| Compound | Symmetry | Case | Functional | Result | observed |
|---|---|---|---|---|---|
| CsRbMnF5 | Pmmm | - | HSE06 hybrid DFT | largest spin moment on one atom 3.771 μB | - |
| CsLiO8BrCl | R3m, no. 160 | - | HSE06 hybrid DFT | calculated band gap 4.8 eV | - |
| NaAu3ZrSe2S2 | Cmm2, no. 35 | - | r2SCAN0+SOC | calculated smallest direct gap 1.847 eV; median energy of the optical transitions 5.853 eV | - |
| RbAuTeSe2 | C2/c, no. 15 | fixed CsAuTeSe2 cell | DFT (PBEsol) | bulk modulus 12 GPa | - |
| Y2BiS2 | I4/mmm, no. 139 | - | HSE06 hybrid DFT | volume 28 Å³/atom | - |
| W2Pd2AgAu | Imma, no. 74 | pressure: 12 GPa | SCAN+rVV10 | density of states within about 0.4 eV of the Fermi level 0.410 states/eV per atom | - |
| CSe2 | P42/mnm | at 2 GPa | DFT-LDA | calculated smallest direct gap 1.506 eV | - |
| Mg2Hg2SSe3 | P3m1 | - | r2SCAN meta-GGA | energy of formation -0.8 eV/atom | - |
| PuPt | Pm-3m, no. 221 | - | DFT (PBEsol) | calculated band gap 0.0 eV | - |
| SrCu2O2 | I41/amd, no. 141 | uniaxial ε_[110] = +2.25%, ε_⊥ = 0 | MACE-MPA-0+D3(BJ) (machine-learned potential) | energy relative to the unstrained cell 2.062 meV/atom; uniaxial stress, positive in tension 1.988 GPa | - |
| Ti3Mo2C2N3 | R3m, no. 160 | pressure: 4 GPa | AM05 | calculated band gap 0.0 eV | - |
| Ca3GeO | Imma | +2.25% uniaxial strain along [010] | HSE06 hybrid DFT | calculated smallest direct gap 0.513 eV; energy relative to the unstrained cell 3.723 meV/atom; uniaxial stress, positive in tension 2.452 GPa | Ca3GeO (Imma): optical gap = 0.8 eV (from a Tauc plot for a direct gap, at room temperature, by diffuse reflectance, on a pressed powder) |